DFT results

Calculations on a (11-20)-oriented surface of Sc2CuGa3 [No. 156] (6.3 Å thin film) with HISS yield a vacuum work function of 4.19 eV. With optB88-vdW, we obtain for a (10-10)-oriented surface of BaMgAu2Zn2 [No. 164] (3.9 Å thin film) a vacuum work function of 3.50 eV. Calculations on a nanosheet of Hf2S3Te [No. 6] (thickness of 2 layers) with rev-vdW-DF2 (remark: doubtful) yield a vacuum work function of 5.05 eV. Calculations on a (11-20)-oriented surface of NbNi2Al [No. 194] (10.0 Å thin film) with GGA-PBEsol yield a vacuum work function of 4.71 eV. Calculations on the (100) surface of HfCu2Si2 [I4/mmm] (3.7 Å film) with HLE17 yield a vacuum work function of 4.80 eV. With HISS+SOC, we obtain for a nanosheet of 4Hb-tantalum disulfide (thickness of 3 layers) a vacuum work function of 5.20 eV. Experiment gives TaS2 (P-3m1) a work function of 5.2 eV. Calculations on a (100)-oriented surface of Rh4NiZn [No. 12] (13.0 Å thin film) with HSE06 hybrid DFT yield a vacuum work function of 4.84 eV. Calculations on the (100) surface of CrB-type ScSi [Cmcm] (7.9 Å film) with r2SCAN meta-GGA yield a vacuum work function of 4.02 eV. With OFR2, we obtain for the (100) surface of SrPdZnSn2 [P4/nmm] (4.5 Å film) a vacuum work function of 3.82 eV. Calculations on the (101) surface of Sn4SbAs2 [I-42m] (15.7 Å film) with r²SCAN+D3(BJ) yield a vacuum work function of 4.34 eV. With vdW-DF-C09, we obtain for a (101)-oriented surface of Ru3ZnSi2 [No. 123] (11.1 Å thin film) a vacuum work function of 4.32 eV. With GGA-PBEsol, we obtain for a (100) film of BaAuSn (about 10 Å thick (on the ordered crystal's own axes), with Ge for the outermost Sn) a vacuum work function of 2.86 eV. With r2SCAN meta-GGA, we obtain for a (11-20)-oriented surface of Co3Pd3Ni [No. 160] (3.9 Å thin film) a vacuum work function of 4.49 eV. Calculations on a slab cut parallel to the (001) plane of ScPdIn2 (about 11 Å thick, orientation given in the ordered crystal's axes, with aluminum in place of the outermost indium) with optB88-vdW yield a vacuum work function of 3.99 eV. With PBEsol+SOC, we obtain for a (100)-oriented surface of BaCuGe3 [No. 107] (6.8 Å thin film) a vacuum work function of 3.72 eV. With r2SCAN meta-GGA, we obtain for a slab cut parallel to the (10-10) plane of MgZrAl (about 14 Å thick, orientation given in the ordered crystal's axes, with silicon in place of the outermost aluminum) a vacuum work function of 3.88 eV.